First-principles data

Al4S2Te3Se (No. 1) / DFT-HSE06 / theoretical bandgap: 3.20 eV
Ca3SSe2 (No. 71) / PET-OMAD-S (machine-learned potential) / V/N: 24.2 A^3/atom
NaYSeTe (No. 160) / DFT-r2SCAN / mass density: 4.641 g cm⁻³ / avg. NN distance rNN: 2.985 Å / unit cell dimension a: 4.267 Å / c-axis length: 21.68 Å / average distance from the Y site to its 6 nearest neighbors: 2.984 Å
InAlGaAs2P (No. 8) / DFT (LDA) (remark: doubtful: it includes the strain energy of another functional's geometry) / ΔEf: -0.31 eV atom⁻¹
sodium iridium sulfide (NaIrS2) (No. 164) / RPA@r²SCAN / ΔEf: -0.89 eV atom⁻¹
In3BSbAs3 (No. 38) / DFT-HSE06 / ΔEf: -0.07 eV atom⁻¹
Mo2WAl9 intermetallic (No. 69) / PET-OMAD-S (machine-learned potential) / V/N: 14.9 A^3/atom
TiCu2 intermetallic (No. 191), on the lattice of TiAg2 / rMS-RPBEl / density of states within about 0.2 eV of the Fermi energy: 0.943 states/eV per atom / ⟨vF⟩: 3.400 10⁵ m/s
YbNi4Cd intermetallic (No. 216), -1% biaxial strain in the (111) plane / DFT-r2SCAN (remark: without LO-TO splitting) / ω_max(Γ): 312 cm-1
titanium tantalum carbide (Ti7TaC4) (No. 160) / MACE-MPA-0 (machine-learned potential) / G_VRH: 59.63 GPa / polycrystalline Young's modulus (Hill): 158.2 GPa / stiffness matrix element C11: 267.9 GPa / stiffness matrix element C12: 116.2 GPa / stiffness matrix element C13: 81.92 GPa / stiffness matrix element C33: 271.1 GPa
MoIrGe (Imma) / DFT-r2SCAN / ΔEf: -0.06 eV atom⁻¹
AgAl6 (C2/m) / DFT-HSE06 / density of states within about 0.2 eV of the Fermi energy: 0.348 states/eV per atom
indium aluminum phosphide (InAlP2) (No. 160), +1% biaxial strain in the (11-20) plane / DFT-PBEsol (remark: doubtful) / mean high-frequency relative permittivity: 9.598 / long-wavelength index of refraction (isotropic average): 3.098 [observed: InAlP2 (alloy, F-43m): refractive index 2.9251 (film, at 1735.21 nm, spectroscopic ellipsometry at 1.735 µm)]
copper zirconium phosphide (CuZrP2) (No. 129) / DFT (LDA) (remark: doubtful: the average over energy may be far from the value at the Fermi level itself, and can even change the other way) / density of states within about 0.2 eV of the Fermi energy: 0.325 states/eV per atom
LiCa2NSe (P4/mmm) / DFT-PBEsol / V/N: 18.0 A^3/atom
sodium lithium bismuth chloride (NaLi2BiCl6) (No. 146), on the lattice of NaLi2BiBr6 / rSCAN / theoretical direct band gap: 4.402 eV